SeTe2 (R3m) | r²SCAN+D3(BJ) | mean atomic volume 30.8 Å³/atom
Ga2STe2 (I4_1md) | MACE-MPA-0 (machine-learned potential) | mean atomic volume 35.0 Å³/atom
Ca2MgS3 (P-3m1) | PBEsol | mean atomic volume 20.7 Å³/atom
B2PtRh (I-4m2) | r2SCAN | mean atomic volume 13.4 Å³/atom
AsBiLu2 (R-3m) | optB88-vdW | mean atomic volume 26.3 Å³/atom
Li7O2Cl3 (I4/mmm) | rSCAN | mean atomic volume 12.4 Å³/atom
F2KNa (R-3m) | SCAN+rVV10 | mean atomic volume 14.8 Å³/atom
Al2N7Sc5 (R-3m), (0001) biaxial strain, ε = +0.5% | r2SCAN | mean atomic volume 10.6 Å³/atom
anatase-type O2Zr, (110) biaxial strain, ε = +1.2% | PBEsol | mean atomic volume 14.3 Å³/atom; vs experiment: unstrained O2Zr (P21/c): volume 11.74 Å³/atom (diffraction)
K4Cu4Se3S (Imm2) | PET-MAD-S 1.6 (machine-learned potential) | mean atomic volume 23.6 Å³/atom
Si2CSn (Fmm2), +3% biaxial strain in the (010) plane | BEEF-vdW | mean atomic volume 20.0 Å³/atom
Be2SeTe (P-4m2) | PBEsol | mean atomic volume 19.4 Å³/atom
Hf2N4RuTi (P2/m) | HSE03 | mean atomic volume 10.6 Å³/atom
Sc2InN3 (P-3m1), -0.5% uniaxial strain along [0001] | r2SCAN | mean atomic volume 11.8 Å³/atom
InSc7 (Fm-3m) | r2SCAN | mean atomic volume 24.3 Å³/atom
C6HfNb3Si2 (P3m1) | PBEsol | mean atomic volume 13.0 Å³/atom